Calculated properties

We ran DFT-PBEsol on Ga2AlCu2Sc [No. 66] and found that its theoretical VBM–CBM gap is 0.0 eV.

When Ag8Pd3 [No. 12] is calculated with PBEsol+DMFT, the theoretical VBM–CBM gap is 0.0 eV.

When AlCsH2 (100) [No. 63] (slab thickness = 14.8 Å) is calculated with DFT-HSE06, the theoretical VBM–CBM gap is 0.5 eV.

We ran vdW-DF3-opt2 on Y3AsP2O12 [C222] and found that its theoretical VBM–CBM gap is 4.1 eV.

When bulk KPb2C2O6F (P63/mmc) is measured, the band gap is 3.9 eV (UV-vis absorption edge). When a sheet of KPb2C2O6F [P63/mmc] (1 layer) is calculated with HSE06+D3, the theoretical VBM–CBM gap is 4.4 eV.

We ran N12-SX on ScFrSe2 (11-20) [No. 194] (slab thickness = 6.0 Å) and found that its theoretical VBM–CBM gap is 2.1 eV.

When Ga2AuBa (11-20) [No. 166] (slab thickness = 6.6 Å) is calculated with DFT-PBEsol, the theoretical VBM–CBM gap is 0.0 eV.

When Cs3ClBr2 (10-10) [No. 164] (slab thickness = 17.4 Å) is calculated with DFT (LDA), the theoretical VBM–CBM gap is 3.6 eV.

We ran DFT-HSE06 on Co3Ru (10-10) [No. 164] (slab thickness = 8.9 Å) and found that its theoretical VBM–CBM gap is 0.0 eV.

We ran DFT-PBEsol on Zn3CdMgTe5 (11-20) [No. 160] (slab thickness = 8.8 Å) and found that its theoretical VBM–CBM gap is 1.8 eV.

We ran DFT-HSE06 on AlGaAu2Ba (100) [No. 129] (slab thickness = 6.9 Å) and found that its theoretical VBM–CBM gap is 0.0 eV.

When Pd12W (001) [No. 204] (slab thickness = 3.7 Å) is calculated with DFT-HSE06, the theoretical VBM–CBM gap is 0.0 eV.